First-principles data

crystal; space group; system; functional; remark; computed minimum vertical band gap [eV]; measured
ordered Sr0.25Ca0.75TiO3; No. 38; -; HSE06 hybrid DFT; -; 3.634; -
Br5Cs2In; No. 123; -; DD-r²SCANH; -; 4.824; -
SnTe; Pnma; -; rev-vdW-DF2; doubtful: the gap is so narrow that the bands may be crossed or inverted; 0.450; SnTe (rock salt, Fm-3m): band gap = 0.18 eV
K2O5Zr2; No. 12; lattice parameters set to K2Ti2O5 values; TPSS; -; 4.227; -
AgF2H; No. 166; (0001) plane strained biaxially by -1%; DFT-LDA; -; 1.236; -
Bi2S2Sb; No. 12; (001) plane strained biaxially by +4.5%; r2SCAN meta-GGA; -; 0.624; -
ordered Mg0.25Cd0.25Zn0.5S; No. 160; +1.5% (0001) biaxial strain, out-of-plane dimension fixed; HSE06 hybrid DFT; -; 2.737; -
Bi3SbSe2Te4; Pm; +1% biaxial strain in the (010) plane; HSE06+D3; -; 0.650; -